Calculated properties

Compound, Space group, measured, Theory, V/N [Å^3/atom]
simple cubic Bi, Pm-3m, Bi (R-3m): volume = 35.38 Å³/atom (diffraction), DFT (PBE), 35
ordered Zr0.75Hf0.25O2, R-3m, -, MACE-MPA-0 (machine-learned potential), 11